First-principles data

cesium tin oxide (Cs4SnO4) (space group C2/m) by DFT (r2SCAN) -> volume per atom 26.0 Å3/atom [lab value: Cs4SnO4 (P21/c): volume = 25.88 Å³/atom (diffraction)]
wurtzite ZnTe (space group P63mc) by WC -> volume per atom 27.8 Å3/atom [lab value: volume = 27.59 Å³/atom (diffraction)]
ordered Cd0.4Zn0.6Se0.6Te0.4 (space group R3m), under 0.5 GPa pressure by hybrid DFT (HSE06) -> volume per atom 27.5 Å3/atom
Ge2Si7C (space group R3m) by GFN1-xTB (tight binding) -> volume per atom 20.5 Å3/atom
Ba2BO3Br (space group P321) by AM05 -> volume per atom 25.1 Å3/atom
ordered ZrTe0.5Se0.5 (space group P-6m2) by BEEF-vdW -> volume per atom 22.2 Å3/atom
tetragonal HfSrO3 (space group I4/mcm), uniaxial [110] strain of -1.5% by hybrid DFT (HSE06) -> volume per atom 13.4 Å3/atom
Nb2MoAl intermetallic (space group Fm-3m) by MS1 -> volume per atom 16.7 Å3/atom